DFT results

[r²SCAN+rVV10] monoclinic MgK4Te3 in P21, monoclinic: theoretical density = 3.01 g/cc, decomposition energy (negative if stable) = 49 meV/atom, energy of cohesion = 2.81 eV per atom
[DFT-HSE06] Hg9Cd9Zn2Te4S16 in P-4: calculated electronic band gap = 1.03 eV
[DFT-r2SCAN] tetragonal Bi4Pb3Pd3 in P4/m, tetragonal: volume = 26.2 A^3/atom
[DFT-r2SCAN] monoclinic SnBeZnSiN4(110) slab in Pc, monoclinic (remark: may be polar): surface formation energy = 1.83 J/m2
[DFT-r2SCAN] rhombohedral V3Nb4C6 in R3, rhombohedral: magnetization M = 0.00 Bohr magnetons per atom
[PBE0] Na7Be8GaCmO4(AsO4)7 in C2: calculated electronic band gap = 5.96 eV
[DFT-r2SCAN] MgCdZn2Be4Te8 in P1: volume = 26.7 A^3/atom
[DFT-r2SCAN] tetragonal barium metatantalate in P4/mmm, tetragonal: formation energy from the elements = -3.23 eV per atom
[DFT (LDA)] orthorhombic Ti2BC in Cmcm, orthorhombic: magnetization M = 0.00 Bohr magnetons per atom
[DFT-r2SCAN] monoclinic Bi2Ir in P21/c, monoclinic: compression modulus = 102 GPa
[DFT-r2SCAN] tetragonal TaScN in P4/nmm, tetragonal: theoretical density = 9.57 g/cc, decomposition energy (negative if stable) = 87 meV/atom, energy of cohesion = 6.94 eV per atom, N(E_F) = 0.54 per eV per atom
[DFT-HSE06] Ba2Y2(CN2)5 in C2/m: calculated E_g^dir = 3.37 eV
[r²SCAN+U] triclinic Cr2Ni8O11(10-1) slab in P-1, triclinic: surface formation energy = 1.69 J/m2
[DFT (LDA)] orthorhombic PdY2N in Cmcm, orthorhombic: magnetization M = 0.00 Bohr magnetons per atom
[DFT-r2SCAN] Mg4Al6O12S in I-43m: theoretical density = 2.57 g/cc, decomposition energy (negative if stable) = 44 meV/atom, energy of cohesion = 5.92 eV per atom
[DFT-r2SCAN] CsCl-type ruthenium monosilicide in Pm-3m, cubic: volume = 12.4 A^3/atom
[DFT-PBEsol] trigonal Pt3W in P-3m1, trigonal: volume = 15.2 A^3/atom
[DFT-r2SCAN] orthorhombic CuAgF3 in Pnma, orthorhombic: formation energy from the elements = -1.59 eV per atom
[DFT-r2SCAN] hexagonal MoTi3C4 in P63/mmc, hexagonal: compression modulus = 290 GPa
[DFT-r2SCAN] Y2Pb3O2 in I4/mmm, (109) surface: work function = 3.52 eV
[r²SCAN+U] orthorhombic V2Th2O9 in Cmce, orthorhombic: formation energy from the elements = -3.24 eV per atom
[DFT-r2SCAN] tetragonal AlCo5Te2 in I4/mmm, tetragonal (remark: the magnetic order is undecided): magnetization M = 0.83 Bohr magnetons per atom
[an estimate of Ce³⁺'s light (r²SCAN+U ΔSCF and a learned potential's force constants)] tetragonal La3Si6N11 in P4bm, tetragonal: estimated Ce³⁺ Stokes shift = 0.39 eV, estimated FWHM of each of the two Ce³⁺ emission bands at 300 K = 265 meV
[DFT-r2SCAN] monoclinic Ti4Cs18O17 in P21/c, monoclinic: volume = 25.9 A^3/atom